{"formula": "Cu2Ni2AgAuIn4", "sg": "Cm", "xc": "PET-OMat-S (machine-learned potential)", "transverse speed of sound in a polycrystal [km/s]": 1.709, "elastic Debye temperature [K]": 218.3}
{"formula": "Sr3CaN4H2", "sg": "P1", "xc": "PET-OMat-S (machine-learned potential)", "transverse speed of sound in a polycrystal [km/s]": 2.599, "elastic Debye temperature [K]": 332.3}
{"formula": "Y2ZnAl3", "sg": "P3m1", "case": "on the lattice of Y2ZnGa3", "xc": "DFT-r2SCAN", "mean distance to the nearest neighbour [Å]": 2.690, "mean distance from the Al site to its 3 nearest neighbours [Å]": 2.511}
{"formula": "ZnAl3", "sg": "Cmmm", "xc": "r2SCAN+SOC", "density of states within about 0.2 eV of the Fermi level [states/eV per atom]": 0.307, "mean Fermi velocity [10⁵ m/s]": 12.65}
{"formula": "BaPbWO6", "sg": "P312", "xc": "LDA+U", "volume [Å³/atom]": 16}
{"formula": "tetradymite-type Bi2Te2Se", "xc": "rVV10", "remark": "without LO-TO splitting", "highest zone-center phonon [cm-1]": 142, "experimental value": "highest zone-centre phonon = 155 cm⁻¹ (at 10 K, by Raman scattering, on a single crystal)"}
{"formula": "CuNi2Co3", "sg": "P4/mmm", "case": "on the lattice of PtNi2Co3", "xc": "DFT-r2SCAN", "remark": "without LO-TO splitting", "highest zone-center phonon [cm-1]": 241}
{"formula": "LiAgGa2Te4", "sg": "I-4", "xc": "MACE-MPA-0 (machine-learned potential)", "shear modulus (Hill average) [GPa]": 13.11, "Young's modulus (Hill average) [GPa]": 34.29, "elastic constant C11 [GPa]": 39.43, "elastic constant C12 [GPa]": 22.97, "elastic constant C13 [GPa]": 25.46, "elastic constant C33 [GPa]": 41.90}
{"formula": "YAgTeSe", "sg": "Cmm2", "xc": "MACE-MPA-0 (machine-learned potential)", "bulk modulus [GPa]": 42}
{"formula": "CaAu5", "sg": "P6/mmm", "xc": "DFT-PBEsol", "resistivity from phonons at 300 K (in the basal plane) [μΩ cm]": 16.86, "resistivity from phonons at 300 K (along c) [μΩ cm]": 7.298, "electron-phonon coupling constant λ": 0.363, "electrons' mean free path at 300 K [nm]": 11.62}
{"formula": "Ir2PtNiAl2", "sg": "P4mm", "xc": "r2SCAN+SOC", "density of states within about 0.2 eV of the Fermi level [states/eV per atom]": 0.688}
{"formula": "NaLuSe2", "sg": "R-3m", "xc": "PET-OMat-S (machine-learned potential)", "volume [Å³/atom]": 25}
{"formula": "Ti3Pt3Ge2Sn", "sg": "I-4m2", "xc": "PET-OMAD-S (machine-learned potential)", "formation energy [eV/atom]": -0.9}
{"formula": "Sc4P3Se", "sg": "Pm-3m", "xc": "DFT-PBEsol", "resistivity at 300 K [μΩ cm]": 15}
{"formula": "NbCo2Zn", "sg": "Fm-3m", "xc": "r2SCAN+SOC", "magnetic moment [μB/atom]": 0.3}
{"formula": "TiAl", "sg": "Pmma", "xc": "DFT-HSE06", "computed band gap [eV]": 0.0, "experimental value": "TiAl (P4/mmm): band gap = 0 eV (metallic, no gap)"}
{"formula": "MgHg6Se5Te2", "sg": "R3m", "xc": "MACE-MPA-0 (machine-learned potential)", "volume [Å³/atom]": 32}
{"formula": "WNb5C6", "sg": "P-6m2", "xc": "SevenNet-l3i5 (machine-learned potential)", "remark": "without LO-TO splitting", "highest zone-center phonon [cm-1]": 709}
{"formula": "Sr3GeO5", "sg": "P-43m", "xc": "DFT (LDA)", "volume [Å³/atom]": 16}
{"formula": "Ag2MgSnS3Se", "sg": "Cm", "xc": "DFT-HSE06", "formation energy [eV/atom]": -0.6}
{"formula": "Sn3SeS5", "sg": "R3", "xc": "optB88-vdW", "lowest optical phonon at the zone centre (negative if imaginary) [cm⁻¹]": 63.72}
{"formula": "InSb", "sg": "R-3m", "xc": "TM", "volume [Å³/atom]": 27, "experimental value": "InSb (F-43m): volume = 33.85 Å³/atom (diffraction)"}
{"formula": "TiCoRuCu", "sg": "F-43m", "xc": "DFT-HSE06", "computed band gap [eV]": 0.0}
{"formula": "InAl5P6", "sg": "P3m1", "xc": "TPSSh", "computed smallest direct gap [eV]": 2.481}